Computed values

At the LDA level, SiC (space group P3m1) (at 1 GPa) shows a mean atomic volume of 10.3 A^3/atom. Measurements on SiC (R3m) at ambient pressure find a volume of 10.35 Å³/atom (diffraction).
According to PBE, ordered Al0.5In1.5O3 (space group R3, rhombohedral) (ε_biax = -2.4% in the (11-20) plane, all other strains zero) has a computed E_gap of 1.84 eV.
At the MACE-MPA-0 (machine-learned potential) level, Ti3Ta2Ru4Cu (space group P4mm, tetragonal) (+1.6% (001) biaxial strain) shows a strain energy per atom of 5.726 meV atom⁻¹ and an avg. in-plane stress (+ = tension) of 3.706 GPa.
According to r2SCAN, t-hafnium oxide has an E_form of -3.88 eV per atom. As measured, HfO2 (phase not stated) has a formation enthalpy of -1118 kJ/mol (298 K).
According to LDA, ordered InSe0.5S0.5 (space group Pm, monoclinic) (-2.4% (001) biaxial strain) has an electron effective mass m* of 0.11 m_0.
At the PET-OMat-S (machine-learned potential) level, MgZrHg6 (space group P-6m2, hexagonal) shows a bulk elastic modulus of 59 GPa.
According to LDA, Mg2Co3Ni3C2 (space group P4mm, tetragonal) has an electronic density of states near the Fermi level (within about 0.2 eV) of 0.675 states/eV per atom.
According to PBEsol, ordered Cd0.5Hg0.5S (space group P3m1, trigonal) (+1.6% (10-10) biaxial strain) has a strain energy per atom of 2.918 meV atom⁻¹ and an avg. in-plane stress (+ = tension) of 1.256 GPa.